DFT results

Within rev-vdW-DF2, Al3As2Sb in Imm2, No. 44 is found to have a shear sound speed (polycrystalline) of 3.076 km s⁻¹ and a Debye temperature from elastic constants of 345.1 K.
Within DFT (PBE), 4H hexagonal Ag (initially P63/mmc) is found to have a shear sound speed (polycrystalline) of 1.667 km s⁻¹ and a Debye temperature from elastic constants of 213.9 K. In the lab, Ag (Fm-3m) shows a transverse speed of sound of 1.59 km/s (polycrystal, 293 K). In the lab, Ag (phase not stated) shows a Debye temperature of 215 K (35 to 873 K, calorimetric, mean value fitted over temperature range).
Within DFT (PBE), Sr2SiN2Cl2 in C2/m is found to have a shear sound speed (polycrystalline) of 2.249 km s⁻¹ and a Debye temperature from elastic constants of 262.7 K.
MgGePb2N4 in Aem2, No. 39 was studied in PET-OMat-S (machine-learned potential), where its shear sound speed (polycrystalline) equals 1.797 km s⁻¹ and its Debye temperature from elastic constants equals 241.1 K.
Within DFT (PBEsol), SiSnGe2O8 in Cmmm is found to have a shear sound speed (polycrystalline) of 4.655 km s⁻¹ and a Debye temperature from elastic constants of 723.0 K.
Within SevenNet-l3i5 (machine-learned potential), TaNbN2 in Ama2, No. 40 is found to have a shear sound speed (polycrystalline) of 4.077 km s⁻¹ and a Debye temperature from elastic constants of 606.2 K.
Si in Ia-3 was studied in SCC-DFTB (tight binding), where its shear sound speed (polycrystalline) equals 4.696 km s⁻¹ and its Debye temperature from elastic constants equals 587.8 K. In the lab, it shows a Debye temperature of 517 K (polycrystal, calorimetric, low-temperature heat capacity). In the lab, Si (cubic, Fd-3m) shows a transverse speed of sound of 5.3 km/s.
face-centered cubic Ru was studied in DFT (PBE), where its shear sound speed (polycrystalline) equals 3.948 km s⁻¹ and its Debye temperature from elastic constants equals 543.0 K. In the lab, Ru (P63/mmc) shows a Debye temperature of 600 K (0 K). In the lab, Ru (hcp, P63/mmc) shows a transverse speed of sound of 3740 m/s, or 3.74 km/s.
Al4PAs2Sb in Pmm2, No. 25 was studied in DFT (PBEsol), where its shear sound speed (polycrystalline) equals 3.220 km s⁻¹ and its Debye temperature from elastic constants equals 371.4 K.
Within DFT (PBE), InAl2Sb3 in P3m1 is found to have a shear sound speed (polycrystalline) of 2.376 km s⁻¹ and a Debye temperature from elastic constants of 246.8 K.
Within DFT (PBE), wurtzite AlSb in P63mc, No. 186 is found to have a shear sound speed (polycrystalline) of 2.627 km s⁻¹ and a Debye temperature from elastic constants of 279.0 K. Measurements on AlSb (F-43m) find a transverse speed of sound of 2.84 km/s and a Debye temperature of 292 K (referred to 0 K).
CSi2O6 in C2, No. 5 was studied in DFT (r2SCAN), where its shear sound speed (polycrystalline) equals 4.829 km s⁻¹ and its Debye temperature from elastic constants equals 730.0 K.